Calculated properties

A (100) slab of monoclinic Pd₈AgTe₂ in C2/m, No. 12 (13.8 Å thick layer) was studied in GGA-PBEsol, where its average nearest-neighbor distance equals 2.660 angstrom, its z_max − z_min of the slab's atomic positions equals 12.49 angstrom and its closest atom–atom distance equals 2.583 angstrom.
A neutral Ba_Sr center (12-fold site) in tetragonal BaSr₂Zn in P4mm, No. 99 (32-atom supercell, elemental reference states) was studied in r²SCAN, where its E_f equals 0.07 eV.
Within GGA-PBEsol, the (11-20) surface of LaSnSbO6 in P312 (5.3 Å film) is found to have a surface energy γ of 1.17 J/m^2.
A (010) slab of monoclinic Mg₂AgInSe₄ in Cm, No. 8 (8.5 Å thick layer) was studied in HSE, where its conduction band minimum below the vacuum level equals 3.97 eV.
Within GGA-PBEsol, a freestanding sheet of ordered In₀.₇₅Ga₀.₂₅Te₀.₁₂₅Se₀.₈₇₅ (remark: doubtful) is found to have a conduction band minimum below the vacuum level of 4.21 eV.
trigonal PdAuCuSn₂ in P3m1, No. 156 was studied in GGA-PBEsol, where its computed E_gap equals 0.00 eV.
Within BEEF-vdW, a Ru_Fe center in monoclinic FeCo₂NiB₄ in Pm, No. 6 (on 1 of 4 sublattice sites) is found to have a density of states N(E) averaged over approximately EF ± 0.4 eV of 0.401 states/eV per atom.
A neutral V_Al center (site 2 of 2) in rhombohedral BiFeAl₂O₆ in R3, No. 146 (40-site supercell) was studied in r²SCAN (remark: not the ground state), where its net μ_spin per cell equals 17 μ_B and its maximum atom-resolved spin moment equals 4.007 μ_B.
A (100) slab of tetragonal Rb₂CaCl₂I₂ in I4/mmm, No. 139 (13.3 Å thick layer) was studied in HSEsol, where its valence band maximum below the vacuum level equals 6.13 eV.
trigonal YCuS₂ in P3m1, No. 156 was studied in r²SCAN, where its mean atomic volume equals 20.2 Å³ per atom. In the lab, YCuS2 (Pnma) shows a volume of 21.06 Å³/atom (diffraction).
A neutral Niᵢ center in orthorhombic La₄Pt₃Ni in Pmm2, No. 25 (32-site supercell) was studied in BEEF-vdW, where its density of states N(E) averaged over approximately EF ± 0.4 eV equals 0.753 states/eV per atom.
Within LDA, hexagonal YNi₂Ge in P6₃/mmc, No. 194 is found to have a density of states N(E) averaged over approximately EF ± 0.2 eV of 0.656 states/eV per atom.
Within rVV10, a neutral V_Na center in orthorhombic NaH₃O₂ in Pbca, No. 61 (48-site supercell) is found to have a net μ_spin per cell of 0.999 μ_B.
Within PET-OMat-S (machine-learned potential), rhombohedral CoPtNi₅ in R3m, No. 160 is found to have a shear modulus (VRH average) of 94.50 GPa, a VRH-averaged elastic modulus E of 246.3 GPa, an elastic tensor component C11 of 367.7 GPa, an elastic tensor component C12 of 150.1 GPa, an elastic tensor component C13 of 118.3 GPa and an elastic tensor component C33 of 367.2 GPa.
Within BLYP, stannite Cu2ZnSiTe4 in I-42m is found to have a computed maximum gap around the Fermi energy of 0.330 eV and a computed energy of the lowest unoccupied state relative to the highest occupied state of 0.330 eV. Measurements on it find a band gap of 1.47 eV (tetragonal).
rhombohedral Na₂TeI₆ in R-3, No. 148 was studied in rVV10, where its elastic tensor component C33 equals 23.44 GPa, its elastic tensor component C44 equals 8.31 GPa, its maximum zone-centre phonon frequency ω_max of the modelled cell equals 161.9 cm-1 and its Poisson's ratio from the Hill-averaged bulk and shear moduli equals 0.296.